| Formula | Symmetry | System | Functional | Result | experiment |
|---|---|---|---|---|---|
| Cu2NCl | C2 | (100) surface, 7.1 Å film | revPBE | work function 5.34 eV | - |
| Hf<sub>2</sub>GaSb<sub>3</sub> | P-4m2 | - | r2SCAN | lattice constant a 3.906 Å; lattice constant c 8.675 Å | a = 3.898, c = 8.627 Å (X-ray powder diffraction) |
| Mg<sub>2</sub>HgZn<sub>2</sub>Te<sub>5</sub> | R3m | - | PBEsol+D3(BJ) | volume 30.9 Å³ per atom | - |
| HfC (11-20) surface | P6<sub>3</sub>mc | thickness t = 9.5 Å | PBEsol | mean distance to the nearest neighbour 2.158 Å; distance between the film's outermost nuclei 7.660 Å; shortest distance between two atoms 2.133 Å | - |